{"compound": "monoclinic KLaS₄Si", "space_group": "P2₁/m", "method": "PBE", "volume [Å³/atom]": 26.8}
{"compound": "tetragonal Co₃Mn₂NiSc₂", "space_group": "P4̄m2", "method": "r2SCAN", "largest atomic moment [μB]": 3.45, "magnetisation [T]": 1.02, "size of the spin polarisation at Fermi level [%]": 32, "lead of parallel spins over the best other order [meV per magnetic atom]": 62}
{"compound": "monoclinic Sm(OH)F₂·H₂O", "space_group": "Cm", "method": "vdW-DF-cx", "density [g/cm³]": 4.27, "energy above competing phases [meV/atom]": 61}
{"compound": "monoclinic europium orthosilicate (Eu₂SiO₄)", "space_group": "P2₁/m", "method": "r²SCAN+rVV10", "largest atomic moment [μB]": 6.76, "magnetisation [T]": 1.63, "lead of parallel spins over the best other order [meV per magnetic atom]": 4, "measured": "Eu2SiO4 (P21/c): ordered moment 6.45 μB (for Eu, saturation magnetization per Eu ion); Eu2SiO4 (orthorhombic, Pnma): saturation moment per atom 1.86 μB (single crystal, 0 K)"}
{"compound": "trigonal strontium iodate (Sr(IO₃)₂)", "space_group": "P3̄c1", "method": "r²SCAN+rVV10", "calculated band gap [eV]": 4.31}
{"compound": "cubic IrMnRhSi", "space_group": "F4̄3m", "method": "r2SCAN", "density [g/cm³]": 11.82, "cohesive energy [eV/atom]": 5.77, "states at Fermi level [per eV per atom]": 0.228}
{"compound": "orthorhombic Be₃NO₂Rb", "space_group": "Amm2", "method": "HSE06", "calculated least direct gap [eV]": 2.43}
{"compound": "tetragonal thorium oxytelluride (ThOTe)", "space_group": "P4/nmm", "method": "HSE06", "bulk modulus in HSE06 [GPa]": 29, "shear modulus in HSE06 [GPa]": 25, "Young's modulus in HSE06 [GPa]": 58}
{"compound": "rhombohedral Er₂NiSb₂", "space_group": "R3m", "method": "r2SCAN", "volume [Å³/atom]": 24.1}
{"compound": "NaBrF2", "space_group": "C2/m", "method": "HSE06", "calculated least direct gap [eV]": 3.60}
{"compound": "alpha-titanium tribromide", "system": "double counting: following, kelvin: 600", "method": "PBEsol+DMFT at 600 K, paramagnetic", "paramagnet's gap by DMFT [eV]": 0.3, "paramagnet's largest lasting local moment along one axis by DMFT [μB]": 1.0, "largest instantaneous local moment along one axis by DMFT [μB]": 1.46}
{"compound": "orthorhombic lithium manganese(III) oxide (LiMnO₂)", "space_group": "Imma", "method": "r²SCAN+U", "volume [Å³/atom]": 8.8, "measured": "LiMnO2 (Pmmn): volume 9.23 Å³/atom (diffraction)"}
{"compound": "orthorhombic GaNaOS", "space_group": "Pmc2₁", "method": "r2SCAN", "energy of formation [eV/atom]": -1.60}
{"compound": "hexagonal Cl₃RbV", "space_group": "P6₃/mmc", "method": "r2SCAN", "volume [Å³/atom]": 25.8, "measured": "volume 25.77 Å³/atom (diffraction)"}
{"compound": "orthorhombic BaLaO₆Ru₂", "space_group": "Cmmm", "method": "r2SCAN", "density [g/cm³]": 7.51, "energy above competing phases [meV/atom]": 59, "cohesive energy [eV/atom]": 5.74, "states at Fermi level [per eV per atom]": 0.29}
{"compound": "CoCu2Be2", "space_group": "I4/mmm", "method": "r2SCAN", "volume [Å³/atom]": 9.5}